First-principles data

compound & space group & system & functional & remark & result & expt. \\
\hline
V₃B₂ & P4/mbm & substitutional tellurium on the boron site (Te_B), sublattice concentration 1/12 & LDA & - & DOS within ~0.4 eV of E_F 0.439 states/eV per atom & - \\
Sn₄Rh & C2/m & neutral tin-site vacancy (VSn), supercell of 30 atoms & HSE06 & - & DOS within ~0.4 eV of E_F 0.375 states/eV per atom & - \\
Pd₁₄NbSc & P4/mmm & neutral palladium-site vacancy (VPd) (site 1 of 5), 32-atom simulation cell, with respect to the elemental phases & GGA-PBEsol & - & defect formation energy 1.59 eV & - \\
GaBiSe₃ & P2₁/m & (0 0 1) face, 20.0 Å slab & r²SCAN & - & VBM depth below vacuum 4.59 eV & - \\
SnCu₃ & P6₃/mmc & substitutional aluminum on the copper site (AlCu), sublattice concentration 1/18 & r²SCAN & - & DOS within ~0.4 eV of E_F 0.231 states/eV per atom & - \\
AlInPSb & P3m1 & (112̄0) face, 8.5 Å slab & GGA-PBEsol & - & electron affinity 3.85 eV & - \\
Ni₃Mn₂Ge & R3̄m & substitutional antimony on the germanium site (SbGe), sublattice concentration 1/4 & HISS & - & DOS within ~0.4 eV of E_F 0.255 states/eV per atom; degree of spin polarisation around E_F -31.13 %; total magnetization of the cell 40.05 Bohr magnetons; largest atomic spin magnetic moment 4.440 Bohr magnetons & - \\
CaSrO₂ & P4/mmm & neutral calcium self-interstitial (Caᵢ), supercell of 32 atoms & TASK & doubtful & total magnetization of the cell 0.148 Bohr magnetons; largest atomic spin magnetic moment 0.122 Bohr magnetons & - \\
CuAu₄ & I4/mmm & (1 0 1) face, 11.3 Å slab & EV93 & - & vacuum work function 4.30 eV & - \\
BaNb2O6 & Pbam & - & MACE-MPA-0+D3(BJ) (machine-learned potential) & - & cell volume per atom 14.2 Å³ per atom & BaNb2O6 (P21/c): volume = 13.86 Å³/atom (diffraction) \\
InAu₃Mg₄ & R3̄m & (101̄0) face, 4.1 Å slab & r²SCAN & - & mean NN distance 2.730 Å; geometric slab thickness excluding atomic radii 3.610 Å; separation of the closest pair of atoms 2.628 Å & - \\
Ir₁₂Hf₃Sc & P4/mmm & neutral iridium-site vacancy (VIr) (site 4 of 5), 32-atom simulation cell, with respect to the elemental phases & GGA-PBEsol & doubtful & defect formation energy 2.50 eV & - \\
GeTiTe₃ & - & substitutional phosphorus on the tellurium site (PTe) in a sheet, sublattice concentration 1/24 & MACE-MPA-0 (machine-learned potential) & - & substitution energy 0.28 eV & - \\
Mg3Cd3S5Te & Cm & As substituting for S (site 3 of 5), 1 in 15 & HSE06 & doubtful: it includes the strain energy of another functional's geometry & substitution energy 2.64 eV & - \\
ScAsS & P4/nmm & (100) surface, 7.3 Å film & HSE06 & - & electron affinity 4.15 eV & - \\
Cu₂AuRh & P4/mmm & (1 1 0) face, 7.8 Å slab & rVV10 & - & DOS within ~0.2 eV of E_F 1.221 states/eV per atom & - \\
MnSrSi & P4/nmm & - & GGA-PBEsol & - & magnetic moment per atom 0.68 μ_B/atom & - \\
Sn₃TaS₆Se₂ & Pm & - & r2SCAN+D3(BJ) & - & DOS within ~0.4 eV of E_F 0.167 states/eV per atom & - \\
ZrY₃O & Pm3̄m & - & GGA-PBEsol & - & DOS within ~0.4 eV of E_F 1.097 states/eV per atom & - \\
LiFeO2 & Cmcm & - & GGA-PBEsol & doubtful & magnetic moment per atom 1.16 μ_B/atom & - \\
InZnAg₂ & I4/mmm & substitutional gold on the silver site (AuAg), sublattice concentration 1/16 & r²SCAN & - & substitution energy -0.32 eV & - \\
ZnSeF & C2 & (1 0 0) face, 13.6 Å slab & HSEsol & - & theoretical bandgap 2.27 eV & - \\
NiZr₄S₈ & C2/m & - & PET-OMat-S (machine-learned potential) & without LO-TO splitting & ω_max(Γ) 330 1/cm & - \\
WP₂ & C2/m & substitutional aluminum on the tungsten site (AlW), sublattice concentration 1/12 & HSE06 & - & substitution energy 1.66 eV & - \\